Computed values

r2SCAN+rVV10 predicts that the (-111) surface of BeZr4Ta2Br12 (space group P-1) has a surface energy σ of 0.30 J m⁻².
r2SCAN gives BaCu2O4 (space group C2/m) an atomic volume of 15.7 Å³ per atom.
r2SCAN+D4 gives WS (space group R-3m) an atomic volume of 17.5 Å³ per atom.
r2SCAN gives Ti4SiB7 (space group Pmmm) an atomic volume of 9.2 Å³ per atom.
HSE06, of the electrons alone, at long wavelengths predicts that Ba7Cu8PtSi16O48 (space group P1) has an optical index n of 1.702 and a refractive index anisotropy (Δn) of 0.081.
r2SCAN+rVV10 predicts that CoSc2SbI2 (space group R3m) (NM calculation) has an E_form of -1.04 eV atom⁻¹.
r2SCAN gives Ta5C4N (space group I4/m) a bulk modulus of 331 GPa.
r2SCAN gives Ta2BN (space group Cmcm) a bulk modulus of 327 GPa.
HSE06 predicts that ordered KMg0.75Zn0.25P (space group P-42m) has a net magnetization of 0.00 μB per atom.
r2SCAN predicts that InN (indium(III) nitride) (space group Pnnm) has an atomic volume of 15.8 Å³ per atom. Experimentally, InN (P63mc) has a volume of 15.39 Å³/atom (diffraction).
r2SCAN+rVV10 gives BiAsO4 (space group P21/m) a bulk modulus of 58 GPa.
r2SCAN predicts that La2Ta2O7Cl2 (space group C2/m) has an E_form of -3.26 eV atom⁻¹.
r2SCAN gives Mg3TeO6 (space group R-3) a mass density of 4.47 g/cm³, an energy relative to competing phases of -49 meV/atom and an E_coh per atom of 4.78 eV atom⁻¹. Experimentally, it has a density of 4.47 g/cm³ (rhombohedral Mg3TeO6 type, X-ray density).
r2SCAN gives the (201) surface of HfSnO4 (space group Pmma) a surface energy σ of 1.33 J m⁻².
LDA predicts that ZrRhIr2Au2 (space group C2/m) has a net magnetization of 0.00 μB per atom.
r2SCAN gives K4Mn15S21 (space group C2/m) an atomic volume of 19.5 Å³ per atom.